Computed values

| crystal | symmetry | case | theory | result | observed |
|---|---|---|---|---|---|
| MnFe5Co | Cm | under biaxial strain of +1% in the (100) plane | PBE | total magnetic moment per atom 2.16 μ_B/atom | - |
| Ce2AsO2 | I4/mmm | - | PBEsol | D_calc 7.219 g/cm3; average nearest-neighbor distance ⟨dNN⟩ 2.482 Å; a-axis length 3.831 Å; cell length c 12.13 Å; mean As-site bond distance (CN = 22) 3.569 Å | - |
| W2SeTe3 | P3m1 | under biaxial strain of -0.8% in the (0001) plane | rev-vdW-DF2 | calculated VBM–CBM gap 0.70 eV | - |
| AlInGa2As4 | P-4m2 | uniaxial strain ε = -2.25% along [110] | PBEsol | E(ε) − E(0) 2.552 meV atom⁻¹; uniaxial stress σ (positive in tension) -1.438 GPa | - |
| wurtzite GaN | P63mc | - | PET-OMat-S (machine-learned potential) | elastic stiffness constant C44 102.9 GPa; ν_VRH 0.221; theoretical Vickers hardness (Hv, empirical model) 17.73 GPa; aggregate compressional wave velocity VP 7.446 km/s; polycrystalline shear wave velocity 4.456 km/s; elastic Debye temperature θD 645.6 K | C44 105 GPa (wurtzite), Poisson's ratio 0.23 (biaxial strain, survey of literature data, x-ray lattice strain), microindentation hardness 10.2 GPa (wurtzite), longitudinal speed of sound 8 km/s (wurtzite), transverse speed of sound 4.44 km/s (from the single-crystal elastic constants), Debye temperature 600 K (wurtzite) |
| Sc2CuO4 | R3m | - | PBEsol | E_form -2.60 eV/atom | - |
| NiRu | P4/mmm | - | PBE | product of resistivity and electron mean free path in the ab plane 4.419 10⁻¹⁶ Ω m²; out-of-plane (c-axis) ρλ product 4.543 10⁻¹⁶ Ω m² | - |
| SiGe | I-4m2 | - | PBE | cell volume per atom 17.5 Å³ per atom | - |